rev-vdW-DF2 gives GeBiSbTe4 (R3m, rhombohedral) an atomic volume of 31.8 Å³ per atom.
PBE predicts that Ba2TaSnO6 (Fm-3m) has an atomic volume of 15.6 Å³ per atom.
PBE+D3(BJ) predicts that NbW2S6 (Cm) has an atomic volume of 17.5 Å³ per atom.
MACE-MPA-0 (machine-learned potential) predicts that ReW2MoO12 (P4mm) has an atomic volume of 14.3 Å³ per atom.
In experiments on GaAs (F-43m), the volume is 22.59 Å³/atom (diffraction). PBE+D3(BJ) predicts that zinc blende GaAs has an atomic volume of 22.9 Å³ per atom.
PBEsol gives Sc5InN6 (C2/m, monoclinic) an atomic volume of 11.4 Å³ per atom.
Measurements on Pt (Fm-3m) find a volume of 15.09 Å³/atom (diffraction). PBEsol gives Pt (Fm-3m) an atomic volume of 15.0 Å³ per atom.
PBEsol gives Ba2NbSnO6 (P4/mmm, tetragonal) an atomic volume of 14.3 Å³ per atom.
PBEsol gives Sn3SiGeC3 (P3m1) an atomic volume of 16.7 Å³ per atom.
PET-OMat-S (machine-learned potential) predicts that In4AlAs5 (I-4, tetragonal) has an atomic volume of 28.3 Å³ per atom.
PBE+D3(BJ) predicts that Sb4SSe2Te3 (Cm, monoclinic) has an atomic volume of 28.3 Å³ per atom.
As measured, ZnO (P63mc) has a volume of 11.90 Å³/atom (298 K, diffraction). PBE gives wurtzite ZnO (P63mc) an atomic volume of 12.3 Å³ per atom.
GFN1-xTB (tight binding) gives Ag2BrCl (P4/mmm, tetragonal) an atomic volume of 23.5 Å³ per atom.
Experimentally, YAlO3 (P63/mmc) has a volume of 12.34 Å³/atom (diffraction). SevenNet-0 (machine-learned potential) gives cubic perovskite YAlO3 (Pm-3m, cubic) an atomic volume of 10.3 Å³ per atom.
EAM (force field) predicts that Au2Cu3Al5 (C2/m, monoclinic) (remark: doubtful: it relaxed to a cell whose proportions differ from the given one's by over 8%) has an atomic volume of 16.7 Å³ per atom.
PBEsol predicts that Hg2SeTe (Pmc21, orthorhombic) has an atomic volume of 31.8 Å³ per atom.
Experiment gives HfSiO4 (I41/amd) a volume of 10.73 Å³/atom (diffraction). LDA gives HfSiO4 (I41/amd, tetragonal) an atomic volume of 10.5 Å³ per atom.
PET-OMat-S (machine-learned potential) gives AlInPAs (Pm, monoclinic) an atomic volume of 24.8 Å³ per atom.
vdW-DF predicts that La3YSe4 (Pm-3m, cubic) has an atomic volume of 29.1 Å³ per atom.
PET-OMAD-S (machine-learned potential) predicts that AlIn2N3 (Cmc21, orthorhombic) has an atomic volume of 13.6 Å³ per atom.
PBEsol predicts that Ga2Al3As3Sb2 (R3m, rhombohedral) has an atomic volume of 25.3 Å³ per atom.
LDA predicts that Sn2S3Te (Pmc21, orthorhombic) has an atomic volume of 24.1 Å³ per atom.
When Ge (Fd-3m) is measured, the volume is 22.63 Å³/atom (298 K, diffraction). PBEsol predicts that Ge (Ia-3, cubic) has an atomic volume of 21.0 Å³ per atom.
As measured, Ga2O3 (C2/m) has a volume of 10.44 Å³/atom (273 K, diffraction). MACE-MPA-0+D3(BJ) (machine-learned potential) gives Ga2O3 (R3m, rhombohedral) an atomic volume of 10.4 Å³ per atom.
MACE-MPA-0 (machine-learned potential) gives Ga3Sc2AlN6 (P31m) an atomic volume of 12.4 Å³ per atom.
LDA gives LiMg2Ag3 (P-3m1, trigonal) an atomic volume of 16.3 Å³ per atom.
PBEsol predicts that Ti4CoAlN2 (P-6m2, hexagonal) has an atomic volume of 12.1 Å³ per atom.
MACE-MPA-0 (machine-learned potential) predicts that Cs2IBr (P4/mmm, tetragonal) has an atomic volume of 46.6 Å³ per atom.
PET-OMat-S+D3(BJ) (machine-learned potential) predicts that Mg2Hg2SeS3 (Fmm2, orthorhombic) has an atomic volume of 24.8 Å³ per atom.
PBEsol gives Nb6AlSn (Pm-3, cubic) an atomic volume of 17.6 Å³ per atom.
In the lab, TiO (Fm-3m) shows a volume of 9.89 Å³/atom (diffraction). PBEsol gives ε-TiO an atomic volume of 10.1 Å³ per atom.
CHGNet 0.3.0+D3(BJ) (machine-learned potential) gives pyrite-type CdS2 (Pa-3, cubic) an atomic volume of 20.6 Å³ per atom.